DFT (PBEsol) gives Bi2BrO4Tm (space group No. 123) (biaxially strained by +1.5% in the (001) plane) a volume of 17.1 Å³/atom. In experiments on unstrained Bi2BrO4Tm (P4/mmm), the volume is 16.95 Å³/atom (diffraction). DFT (LDA) gives In3AlAs2Sb2 (space group Pmm2) (+2% uniaxial strain along [010]) a computed band gap of 0.00 eV. hybrid DFT (HSE06) predicts that CdHgSSe (space group No. 186) (remark: without LO-TO splitting) has a highest zone-center phonon frequency of 281 cm-1. DFT (LDA) gives C2GeSi2Sn (space group No. 156) a density of states within about 0.2 eV of the Fermi level of 0.146 states/eV per atom. optB86b-vdW gives PS2Te (space group No. 1) (remark: doubtful: it includes the strain energy of another functional's geometry) a formation energy of -0.10 eV/atom. rVV10 predicts that LiRhF4 (space group Cmmm) has a shear modulus (Hill average) of 26.26 GPa, a Young's modulus (Hill average) of 69.30 GPa, a Poisson's ratio (Hill average) of 0.320, a longitudinal speed of sound in a polycrystal of 4.688 km/s and a transverse speed of sound in a polycrystal of 2.414 km/s. vdW-DF-C09 gives GaNi2Ta (space group No. 123) (fixed VNi2Ga cell) a density of states within about 0.2 eV of the Fermi level of 0.617 states/eV per atom and a mean Fermi velocity of 4.788 10⁵ m/s. hybrid DFT (HSE06) gives InAlSe3 (space group Cc) a computed band gap of 2.11 eV. hybrid DFT (HSE06) predicts that Sr2HfO4 (space group Pbam) (+3% biaxial strain in the (001) plane, other dimensions held) has a computed band gap of 4.93 eV. PET-OMat-S (machine-learned potential) gives BCs2KP2 (space group No. 139) a lowest optical phonon at the zone centre (negative if imaginary) of -60.41 cm⁻¹. DFT (r2SCAN) gives NbO (niobium monoxide) (space group No. 221) (at 2.5 GPa) an electron-phonon coupling constant λ of 0.511 and an electrons' mean free path at 300 K of 8.426 nm. r²SCAN+D3(BJ) predicts that BaV2As2O11 (space group R-3m) (remark: doubtful) has a mean electronic relative permittivity of 6.104 and a long-wavelength refractive index (mean over directions) of 2.471. hybrid DFT (HSE06) predicts that NaMg2AlS4 (space group I-42m) (+1.2% biaxial strain in the (100) plane) has a computed band gap of 4.40 eV. DFT (LDA) predicts that Al2As3In2P (space group No. 8) (remark: doubtful: it includes the strain energy of another functional's geometry) has a formation energy of -0.32 eV/atom. DFT (r2SCAN) predicts that Ba2MgCd3Sb4 (space group C222) has a highest zone-centre vibration of the computed cell of 226.7 cm⁻¹ and an energy of mixing from BaMg2Sb2 and BaCd2Sb2 in the I4/mmm structure of -4.698 meV/atom. DFT (r2SCAN) gives Al3As3In2P2 (space group No. 160) (remark: without LO-TO splitting) a highest zone-center phonon frequency of 450 cm-1. DFT (PBEsol) predicts that Ir3La4Ni (space group No. 6) has a longitudinal speed of sound in a polycrystal of 2.695 km/s, a transverse speed of sound in a polycrystal of 1.227 km/s and an elastic Debye temperature of 135.4 K. DFT (PBEsol) predicts that InLiO4Zn2 (space group No. 121) has a lowest optical phonon at the zone centre (negative if imaginary) of 119.7 cm⁻¹. DFT (PBEsol) gives Ca2GaO6Pt (space group No. 148) a bulk modulus of 172 GPa. hybrid DFT (HSE06) gives Cs3H4KO4 (space group No. 1) a computed band gap of 5.28 eV. r²SCAN+D3(BJ) gives Ba2H2Se (space group No. 139) (remark: doubtful) a hole mass (harmonic mean over directions) of 2.043 m_e. DFT (r2SCAN) gives Rb3SeTaTe3 (space group No. 160) a volume of 42.2 Å³/atom. HSE12s predicts that ordered Ge0.375Si0.625 (space group No. 160) (+1.6% strain along [0001], no Poisson relaxation) has a computed band gap of 0.91 eV. DFT (r2SCAN) gives ScTaP2 (space group P4/mmm) (on the lattice of ScZrP2) a resistivity times mean free path, ρλ (in the basal plane) of 9.989 10⁻¹⁶ Ω m² and a resistivity times mean free path, ρλ (along c) of 9.026 10⁻¹⁶ Ω m². OFR2 predicts that GaAlB2N4 (space group Amm2) (+1.6% biaxial strain in the (001) plane) has a volume of 8.5 Å³/atom. rVV10 predicts that Pt2SSe2Te (space group No. 156) has a bulk modulus of 48 GPa. DFT (PBEsol) predicts that Al2GaN4Sc (space group No. 111) has a bulk modulus of 180 GPa. PBEsol+DMFT gives CMn3Pt (space group No. 115) a largest lasting moment of a d shell in the paramagnet of 2.437 μB and a largest instantaneous moment of a d shell of 2.932 μB. DD-r²SCANH gives ordered Sc0.5Ga0.5N (space group No. 8) (uniaxial [010] strain of -2%) a computed smallest direct gap of 3.564 eV. DFT (LDA) predicts that BiInO2S (space group No. 99) has a shear modulus (Hill average) of 29.57 GPa, a Young's modulus (Hill average) of 80.59 GPa, an elastic constant C11 of 163.3 GPa, an elastic constant C12 of 94.30 GPa and an elastic constant C13 of 60.83 GPa. DFT (PBEsol) predicts that NiRe2O8 (nickel perrhenate) (space group No. 164) (biaxially strained by +3% in the (0001) plane) has a largest spin moment on one atom of 1.629 μB. DFT (PBEsol) predicts that AsRb2SbSr2 (space group No. 99) has a lowest optical phonon at the zone centre (negative if imaginary) of 26.11 cm⁻¹.